Simulation summary

Q: What does r2SCAN+rVV10 give for CuSe in P6_3mc?
A: The cell volume per atom is 19.8 Å³/atom.
As measured, CuSe (P63/mmc) has a volume of 19.31 Å³/atom (diffraction).

Q: What does r2SCAN+rVV10 give for Ga38As33 in P31m?
A: The net spin moment is 0.00 Bohr magnetons per atom.

Q: What does PBEsol give for Hf2GaC in P6_3/mmc?
A: The cell volume per atom is 15.9 Å³/atom.

Q: What does r2SCAN+rVV10 give for Na2HI in P3_121 (spin polarisation off)?
A: The formation energy per atom is -0.84 eV per atom.

Q: What does r²SCAN give for the Cs30CdGe32 (100) surface in P2 (remark: perhaps lowered by a distortion)?
A: The E_surf is 0.21 J/m^2.

Task: estimate the r²SCAN result for Sc2Ga5AlO12 in P21.
Answer: cell volume per atom 10.7 Å³/atom

Q: What does r²SCAN give for Mg4SnGe11Se24 in P312?
A: The cell volume per atom is 25.2 Å³/atom.

Q: What does LDA give for ScHf3N4 in Pm-3m?
A: The net spin moment is 0.00 Bohr magnetons per atom.

Task: estimate the r2SCAN+rVV10 result for Ba6Mg2Sb2Te5 in R-3m.
Answer: modulus of elasticity in shear 21 GPa and Young's modulus of elasticity 53 GPa

Task: estimate the r²SCAN result for K3LaAs2 in Ibam.
Answer: cell volume per atom 40.1 Å³/atom

Task: estimate the r2SCAN+rVV10 result for Tl3SbS3 in R3m.
Answer: density 7.13 g/cm³ and cohesive energy per atom 3.15 eV per atom

Task: estimate the r2SCAN+rVV10 result for GaGeSi4Se in P-3m1.
Answer: cell volume per atom 21.7 Å³/atom

Task: estimate the PBEsol result for Hf2Zr4Pb2SnC4 in P-6m2.
Answer: weighted surface energy of the Wulff shape 0.83 J/m^2, percentage area of the main crystallographic form in the equilibrium habit 68 %, flatness of the equilibrium crystal shape 3.87, elongation of the Wulff shape 1, sphericity of the Wulff shape 0.66 and formation energy ΔE_f for a 5 nm crystallite -0.632 eV per atom

Task: estimate the r2SCAN+rVV10 result for Sr2PN3 in Cmce.
Answer: net spin moment 0.00 Bohr magnetons per atom

Task: estimate the the study of a defect (r2SCAN, along one configuration coordinate) result for substitutional Ni on the Cu site in LiCuAl2S4 in I-4.
Answer: width of the acceptor-related luminescence band at room temperature 0.31 eV and Huang-Rhys factor of the defect 6.0

Task: estimate the r2SCAN+rVV10 result for InGa2AlAs4 in Pmn2_1.
Answer: modulus of elasticity in shear 40 GPa and Young's modulus of elasticity 102 GPa

Task: estimate the HSE06 result for Ba2TaSbP2 in Pnma.
Answer: theoretical direct band gap 0.71 eV and theoretical E_gap with SO coupling 0.53 eV

Q: What does r²SCAN give for the Zr5Te4 (110) surface in I4/m (slab: large)?
A: The E_ad of H using r²SCAN is -0.74 eV, the E_ad of N using r²SCAN is -0.63 eV and the E_ads(H) − E_ads(N) (r2SCAN) is -0.11 eV.

Task: estimate the r²SCAN result for Ta22TlGa5SnC16 in R3m.
Answer: cell volume per atom 13.2 Å³/atom

Task: estimate the r²SCAN result for the ordered In0.25Al0.75P (211) surface in I-42m.
Answer: E_surf 1.14 J/m^2

Q: What does r²SCAN give for the Ta6WFe6 (20-25) surface in R-3m?
A: The E_surf is 3.00 J/m^2.

Task: estimate the r2SCAN+rVV10 result for Nd5B4C4S5 in Cmce (remark: 4f moments left out).
Answer: net spin moment 0.00 Bohr magnetons per atom

Task: estimate the r2SCAN+rVV10 result for the LiMg2Al9Sb8Te4 (120) surface in I222 (remark: perhaps lowered by a distortion).
Answer: E_surf 0.69 J/m^2

Q: What does r²SCAN give for Co2AlSi in Fm-3m (face: (2 1 1))?
A: The weighted surface energy of the Wulff shape is 1.95 J/m^2, the flatness of the equilibrium crystal shape is 1, the elongation of the Wulff shape is 1, the sphericity of the Wulff shape is 0.90, the formation energy ΔE_f for a 5 nm crystallite is -0.342 eV per atom and the A({211})/A_total from the Wulff construction is 0.0 %.

Q: What does r2SCAN+rVV10 give for the InBF4 (102) surface in Pnma (remark: perhaps lowered by a distortion)?
A: The E_surf is 0.17 J/m^2.

Q: What does r²SCAN give for Be49C17N10 in Cm?
A: The modulus of elasticity in shear is 219 GPa and the Young's modulus of elasticity is 486 GPa.

Task: estimate the r2SCAN+rVV10 result for K3Na2In4I9 in I4/mmm.
Answer: density 4.08 g/cm³, energy above the convex hull of competing phases 38 meV per atom and cohesive energy per atom 2.68 eV per atom

Task: estimate the HSE06+D3 result for ordered Cd0.5Zn0.5Te in I-42d.
Answer: theoretical band gap E_g 2.00 eV

Task: estimate the r2SCAN+U result for low-temperature monoclinic BaBiO3 in P21/c.
Answer: density 7.90 g/cm³ and energy above the convex hull of competing phases -21 meV per atom
In the lab, BaBiO3 (orthorhombic) shows a density of 7.88 g/cm³.

Q: What does r²SCAN give for orthorhombic BeSiN2?
A: The compression modulus is 236 GPa.

Task: estimate the r²SCAN result for the Cu3MoAsSe3 (110) surface in Pma2.
Answer: ionization energy 4.38 eV

Task: estimate the r²SCAN result for Zr3Re5Be in R-3.
Answer: modulus of elasticity in shear 80 GPa and Young's modulus of elasticity 216 GPa